Calculated properties

Mo$_{4}$Ti$_{8}$CN$_{3}$ (No. 164), at 16 GPa
functional: r2SCAN+SOC
density of states within about 0.4 eV of the Fermi level: 0.767 states/eV per atom

PbSnSbBi (No. 160)
functional: AM05
remark: doubtful: it relaxed to a cell whose proportions differ from the given one's by over 8%
volume: 34 Å³/atom

δ-CuTi
functional: MACE-MPA-0 (machine-learned potential)
volume: 14 Å³/atom
expt.: volume = 14.08 Å³/atom (diffraction)

ThCr2Si2-type Ir$_{2}$YSi$_{2}$
functional: PBEsol
density: 10.87 g/cm³
mean distance to the nearest neighbour: 2.532 Å
lattice constant a: 4.041 Å
lattice constant c: 9.907 Å
mean distance from the Y site to its 16 nearest neighbours: 3.148 Å
expt.: a = 4.048 Å (ThCr2Si2-type (low-temperature polymorph), 300 K, powder XRD)

CoGe2 (Cmce)
functional: PBEsol
density of states within about 0.4 eV of the Fermi level: 0.411 states/eV per atom

ZrSn2TiO8 (I-4)
functional: SevenNet-0 (machine-learned potential)
remark: without LO-TO splitting
highest zone-center phonon frequency: 695 cm-1

Cs2LaTa2O8 (P4/mmm), -0.8% uniaxial strain along [100]
functional: PBE
remark: doubtful: the average over energy may be far from the value at the Fermi level itself, and can even change the other way
density of states within about 0.4 eV of the Fermi level: 0.379 states/eV per atom

hexagonal GaP, +3% biaxial strain in the (0001) plane
functional: PBE
remark: doubtful
mean electronic relative permittivity: 10.84
long-wavelength refractive index (mean over directions): 3.293
expt.: unstrained GaP (F-43m): refractive index = 3.31 (typical value); unstrained GaP (phase not stated): electronic permittivity = 8.8599 (single crystal, 87 K, infrared optical measurement)

Li5PS4Cl2 (Amm2), -1.5% uniaxial strain along [010]
functional: GW (G₀W₀@PBE)
calculated smallest direct gap: 4.696 eV

3C-SiC (No. 216), -3% biaxial strain in the (111) plane
functional: PBE+D3
volume: 10 Å³/atom
expt.: unstrained SiC (F-43m): volume = 10.35 Å³/atom (diffraction)

zinc-blende BP (No. 216)
functional: PBEsol
calculated smallest direct gap: 3.374 eV
expt.: BP (F-43m): smallest direct gap = 4.25 eV (film, photo- and electroreflectance)

MgZnW2O8 (P2)
functional: PBE
calculated smallest direct gap: 3.117 eV

ordered PdGe$_{0.25}$Si$_{0.75}$ (No. 4)
functional: PET-OMat-S (machine-learned potential)
remark: without LO-TO splitting
highest zone-center phonon frequency: 351 cm-1

InMn$_{3}$Ti$_{3}$Sb (No. 38)
functional: PET-OMat-S (machine-learned potential)
lowest optical phonon at the zone centre (negative if imaginary): 63.13 cm⁻¹

Fe$_{3}$Lu$_{2}$YO$_{9}$ (No. 36)
functional: PBE+U
formation energy: -2.9 eV/atom

SnHf3C2Ge2 (Pmm2)
functional: PBEsol
volume: 21 Å³/atom